We ran r2SCAN, of the electrons alone, at long wavelengths on CuSbS2 in Cmc21, No. 36 and found that its optical refractive index is 3.330 and its birefringence is 0.198.

We ran r2SCAN on KPdP in P4/mmm, No. 123 and found that its magnetization M is 0.00 μ_B/atom.

We ran G₀W₀@r2SCAN on NaAuF2 in R-3m, No. 166 (start: r²SCAN) and found that its lowest direct r2SCAN+G0W0 bandgap is 4.86 eV and its offset of the smallest direct gap above the band gap in G0W0 starting from r2SCAN is 1.31 eV.

We ran r2SCAN on a (211) slab of Hg2Cd in I4/mmm, No. 139 and found that its γ_surf is 0.39 J/m2.

We ran r2SCAN on Na2Ge3P3 in C2/m, No. 12 and found that its electronic contribution to the dielectric constant is 8.03.

When AlCH in P4/nmm, No. 129 is calculated with rev-vdW-DF2, the density is 2.02 g/cm³ and the energy relative to competing phases is 150 meV/atom.

Experiment gives MgCN2 (R-3m) a formation enthalpy of -61 kcal/mol (298 K). We ran r2SCAN on MgCN2 in I-4m2, No. 119 and found that its E_form is -0.65 eV atom⁻¹.

We ran r2SCAN+rVV10 on PbZrF6 in P2/c, No. 13 and found that its volume is 13.4 Å³ per atom.

We ran PBEsol on Pt4SiH2 in Cmmm, No. 65 and found that its E_form is -0.31 eV atom⁻¹.

We ran PBEsol on Ir3Pd3Pt4H2 in P-4m2, No. 115 (wavelength: 633, thickness: 10) and found that its spectrally averaged (700–1350 nm) volume-normalised absorption of a small nanosphere in water is 1.8 μm² per μm³ and its average interband ε2 from 800 to 2500 nm is 83.6.

We ran HSE06 on LiLaO(OH)2 in P21/m, No. 11 and found that its electronic contribution to the dielectric constant is 2.38, its wavenumber of the lowest optical phonon at the Γ point is 49 1/cm and its wavenumber of the highest vibrational mode at the Brillouin zone center with TO–LO splitting is 3913 1/cm.

When PaScTc2 in Fm-3m, No. 225 is calculated with r2SCAN, the E_form is -0.36 eV atom⁻¹.

We ran r2SCAN, averaged at 300 K on MgSnGeO5 in C2/c, No. 15 and found that its avg. mh* is 3.94 m_e.

We ran r2SCAN on orthorhombic Ca3AsN and found that its density is 3.26 g/cm³, its energy relative to competing phases is -132 meV/atom and its cohesion energy is 4.08 eV atom⁻¹.

When BaPd2Bi2 in P4/nmm, No. 129 is calculated with PBEsol, the lowest plasma frequency ωp along any direction is 1.87 eV, the maximum plasma frequency over all directions is 4.64 eV, the rms group velocity of electrons at the Fermi energy is 5.04 10⁵ m/s, the resistivity–MFP product is 17.9 10⁻¹⁶ Ω m², the resistivity–mean free path product along the most favorable axis is 13.2 10⁻¹⁶ Ω m² and the product of bulk resistivity and mean free path along the least favourable axis is 62.5 10⁻¹⁶ Ω m².

When HfMo2B3 in Cmcm, No. 63 is calculated with r2SCAN, the E_form is -0.67 eV atom⁻¹.

When Al3BC3 in P63/mmc, No. 194 is calculated with r2SCAN+rVV10, the E_form is -0.21 eV atom⁻¹.

When NaTl3 in P2/m, No. 10 is calculated with r2SCAN, the density is 9.15 g/cm³, the energy relative to competing phases is 17 meV/atom, the cohesion energy is 1.91 eV atom⁻¹ and the DOS at EF is 0.36 per eV per atom.

We ran r2SCAN+rVV10 on BaSi3 in C2/m, No. 12 and found that its volume is 24.4 Å³ per atom.

We ran r2SCAN on Th2Ir3Al9 in Cmcm, No. 63 and found that its density is 8.89 g/cm³, its energy relative to competing phases is -118 meV/atom, its cohesion energy is 5.58 eV atom⁻¹ and its DOS at EF is 0.02 per eV per atom.

We ran the learned potential PET-MAD, at its own relaxed structure and not DFT's on Ir4ZnB in P-6m2 and found that its equilibrium volume predicted by a machine-learned interatomic potential is 12.96 Å³ per atom, its ML-potential energy of formation for structures optimised with the same potential is -0.097 eV atom⁻¹ and its machine-learned force field energy above the hull of competing phases at MLFF-optimised geometries is 125 meV/atom.

When LaTiNbO6 in P212121 is calculated with r2SCAN, the magnetization M is 0.00 μ_B/atom.

We ran r2SCAN, from the optical spectrum on Sc2Hf3Ti7N12 in Cmmm, No. 65 and found that its intraband plasma frequency is 5.72 eV.

When Li7Zn5Ge3 in P3m1, No. 156 is calculated with r2SCAN, for the best-conducting or the mean polarisation (remark: above a zero of ε1 at 0.83 eV that is too damped to count), the energy of the lowest-lying plasmon mode for the most conducting or the mean polarization is 13.62 eV.

When Li2MgTiO4 in C2, No. 5 is calculated with r2SCAN, the density is 3.48 g/cm³ and the energy relative to competing phases is 23 meV/atom.

We ran PBEsol with the coupling to phonons on CaIr2SiP in I4mm, No. 107 and found that its Sommerfeld coefficient is 4.21 mJ/(mol K²).

When NiMoO4 (P2/c) is measured, the highest zone-centre phonon is 852 cm⁻¹ (polycrystal, 295 K, Raman spectroscopy). We ran harmonic phonons (r2SCAN, with PBEsol+U's Born charges) on wolframite-type NiMoO4 in P2/c, No. 13 and found that its softest optical mode frequency at the Γ point (r2SCAN, negative for an unstable mode) is 111 1/cm, its highest optical phonon frequency at the Gamma point calculated with r2SCAN without LO/TO splitting is 836 1/cm, its lowest wavenumber of the cell-doubling phonons calculated with r2SCAN (negative if imaginary) is 7 1/cm, its r²SCAN minimum phonon frequency (negative if imaginary, otherwise set to 0) is 0 1/cm, its upper limit of the r2SCAN phonon spectrum is 866 1/cm and its mean vibrational frequency from the r²SCAN functional is 390 1/cm.

We ran r2SCAN on Th2B in R-3m and found that its total solar absorptance of a smooth, flat surface is 35 %, its −ε′/ε″ (633 nm) is 0.24, its reflectivity at 633 nm is 62 %, its reflectance difference between polarizations at 633 nm is 8 points and its plasma frequency anisotropy ωp,mid/ωp,max along the principal axes is 1.

When KAg2PS4 in I-42m, No. 121 is calculated with r2SCAN, of the electrons alone, at long wavelengths, the optical refractive index is 2.314 and the birefringence is 0.149.

We ran r2SCAN on MgCrO4 in Cmcm, No. 63 and found that its position of the strongest Raman peak above 50 cm⁻¹ is 985 1/cm, its scattering efficiency S of the strongest band at Raman shifts above 50 cm⁻¹ is 316.7 10⁻⁹ per cm and steradian, its Raman efficiency summed over all non-longitudinal modes above 50 cm⁻¹ is 1203.7 10⁻⁹ per cm and steradian, its integrated intensity of the dominant Raman line normalised to the sum over all lines above 50 cm⁻¹ (LO lines excluded) is 26 % and its ω_max(Γ) without LO-TO splitting is 1015 1/cm.

When Ni4IrSnP in P4/mmm is calculated with r2SCAN, the theoretical Eg is 0.00 eV.

When NaNbNF3 in Cmc21, No. 36 is calculated with GW (G₀W₀@r2SCAN), the theoretical Eg is 3.79 eV.